- Li3CuI4 (Amm2): vdW-DF3-opt1 hole effective mass (harmonic mean over directions) 1.030 m0
- Zr2SnS6 (P-3m1), (0001) in-plane biaxial strain of -3.6%, no out-of-plane cell relaxation: rev-vdW-DF2 hole effective mass (harmonic mean over directions) 0.361 m0, E_strained − E_unstrained 32.41 meV per atom, average of the two in-plane principal stresses (tension taken as positive) -6.743 GPa
- Y2SiWO8 (I-4): mBJ (remark: doubtful) hole effective mass (harmonic mean over directions) 4.667 m0
- GeSi5 (P2/c), +1% biaxial strain in the (001) plane: r2SCAN meta-GGA hole effective mass (harmonic mean over directions) 0.204 m0, E_strained − E_unstrained 2.233 meV per atom, average of the two in-plane principal stresses (tension taken as positive) 1.720 GPa
- C6H8S4 (P1), at 4 gigapascals: MVS (remark: doubtful) hole effective mass (harmonic mean over directions) 2.412 m0
- PdPtSe2O6 (P-1), -3% axial strain along [001] at fixed cross-section: rSCAN hole effective mass (harmonic mean over directions) 1.996 m0
- MgWN2 (P63/mmc): DFT (PBEsol) hole effective mass (harmonic mean over directions) 0.365 m0
- aluminium nitride (F-43m): MGGAC (remark: doubtful) hole effective mass (harmonic mean over directions) 0.713 m0
- ilmenite-type calcium metastannate: HSE06 hybrid DFT (remark: doubtful) hole effective mass (harmonic mean over directions) 2.175 m0
- CaTiIrAl (F-43m): r2SCAN meta-GGA (remark: doubtful: two programs disagree under PBEsol) hole effective mass (harmonic mean over directions) 1.080 m0
- C6H6S6 (P21/c): PBEsol+D3 hole effective mass (harmonic mean over directions) 3.580 m0
- Ba2UZnO6 (Fm-3m): HSE06 hybrid DFT (remark: doubtful) hole effective mass (harmonic mean over directions) 1.180 m0
- YPS (Fd-3m), uniaxial strain ε = +0.5% along [110]: SCAN (remark: doubtful) hole effective mass (harmonic mean over directions) 1.494 m0
- TiSi4C5 (R3m): DFT (PBEsol) hole effective mass (harmonic mean over directions) 0.899 m0
- C11H24Cl6Tl2Te2 (P-1): r²SCAN+D3(BJ) hole effective mass (harmonic mean over directions) 3.974 m0
- OsTlCl6 (R-3m): DFT (PBEsol) hole effective mass (harmonic mean over directions) 0.894 m0, maximum local spin moment 1.721 μB
- body-centered cubic argon: rVV10 (remark: doubtful) hole effective mass (harmonic mean over directions) 2.258 m0
- Mg2SiS4 (P-3m1): r2SCAN meta-GGA hole effective mass (harmonic mean over directions) 2.416 m0, Voigt–Reuss–Hill shear modulus 30.10 GPa, Young's modulus E in the Hill approximation 77.08 GPa, single-crystal elastic constant C11 85.77 GPa, single-crystal elastic constant C12 41.88 GPa
- Li2CN2 (I4/mmm), +1% biaxial strain in the (001) plane: DFT-LDA hole effective mass (harmonic mean over directions) 1.050 m0, E_strained − E_unstrained 0.157 meV per atom, average of the two in-plane principal stresses (tension taken as positive) 0.719 GPa
- 3R-molybdenum(IV) selenide, uniaxial strain ε = +1% along [0001]: HLE17 hole effective mass (harmonic mean over directions) 1.171 m0; vs expt.: MoSe2 (P63/mmc): hole mass 0.6 m_e (monolayer, 80 K, micro-ARPES)
- C10H8Cl2F2N2Pt (P-1), at 0.5 GPa: r²SCAN+rVV10 (remark: doubtful) hole effective mass (harmonic mean over directions) 8.914 m0
- GeAl2S4 (C2/m): DFT (PBEsol) (remark: doubtful: the gap is so narrow that the bands may be inverted) hole effective mass (harmonic mean over directions) 0.235 m0
- MgCdTe2 (R3m): DFT-LDA hole effective mass (harmonic mean over directions) 0.236 m0
- SrCaPb (Pnma), strained +3.6% in shear between [010] and [001]: DFT-LDA (remark: doubtful: the gap is so narrow that the bands may be inverted) hole effective mass (harmonic mean over directions) 0.207 m0